DFT-PBEsol run on SnGeAs2 (I-42d) finished: softest optical mode frequency at q = 0 (negative if unstable) = 34.18 cm-1
DFT-r2SCAN run on Zr4ZnAg3In4 (Imm2, #44) finished: crystal density = 8.279 g/cm^3, nearest-neighbor distance averaged over all atoms = 2.834 Å, unit-cell parameter a = 4.702 Å, lattice parameter b = 12.71 Å, lattice constant c = 8.141 Å, average bond length from Ag to its 11 closest atoms = 3.040 Å
DFT-r2SCAN run on Ti2Pt3Ga (P4/mmm) finished: cell volume per atom = 16 A^3/atom
optB88-vdW run on WGeSi (C2/c, #15) finished: DOS near E_F (about ±0.2 eV) = 0.395 states/eV per atom
DFT-PBEsol run on Li2O (Fm-3m) finished: cell volume per atom = 8 A^3/atom; vs experimental value: volume = 8.18 Å³/atom (diffraction)
DFT-HSE06 run on trigonal cesium nonachlorodibismuthate (P-3m1, #164) finished: theoretical energy gap = 4.0 eV; vs experimental value: Cs3Bi2Cl9 (Pnma): optical gap = 3.02 eV (UV-vis absorption)
DFT-r2SCAN run on In2Se (diindium selenide) (P-3m1, #164), -1.5% isotropic strain within the (11-20) plane finished: DOS near E_F (about ±0.2 eV) = 0.291 states/eV per atom, average Fermi velocity = 8.457 10⁵ m/s, total energy per atom referenced to zero strain = 2.566 meV/atom, average in-plane normal stress (+ tensile, − compressive) = -1.033 GPa
OFR2 run on ScTa5 (Cmmm, #65) finished: DOS near E_F (about ±0.2 eV) = 1.458 states/eV per atom